First-principles data

We ran r²SCAN+rVV10 on Ti3VS8 (titanium vanadium sulfide) (R-3m) and found that its volume is 19 Å^3/atom.

We ran r²SCAN+rVV10 on Pb2BiI (lead bismuth iodide) (R-3m) and found that its volume is 37 Å^3/atom.

We ran DFT (r2SCAN) on intermetallic Li15Au4 (I-43d) and found that its volume is 16 Å^3/atom.

In the lab, Pr2Co6Al19 (C2/m) shows a volume of 15.78 Å³/atom (diffraction). When intermetallic Pr2Co6Al19 (C2/m) is calculated with DFT (r2SCAN), the volume is 15 Å^3/atom.

We ran r²SCAN+U on β-B4MnO7 and found that its volume is 8 Å^3/atom.

When K2S2SeSi (C2/m) is calculated with r²SCAN+rVV10, the volume is 28 Å^3/atom.

We ran DFT (r2SCAN) on LiPaTiS4 (lithium protactinium titanium sulfide) (Imma) and found that its volume is 22 Å^3/atom.

When CsBiCdBr6 (P312) is calculated with r²SCAN+rVV10, the volume is 40 Å^3/atom.

When Cs2F10H4Ir (P2_1/c) is calculated with DFT (r2SCAN), the volume is 15 Å^3/atom.

We ran DFT (r2SCAN) on intermetallic Zr2TiAl (P4/mmm) and found that its volume is 20 Å^3/atom.

When La4SSiTe2 (P2/m) is calculated with r²SCAN+rVV10, the volume is 31 Å^3/atom.

When GeLaNNi2 (Cmcm) is calculated with DFT (r2SCAN), the volume is 15 Å^3/atom.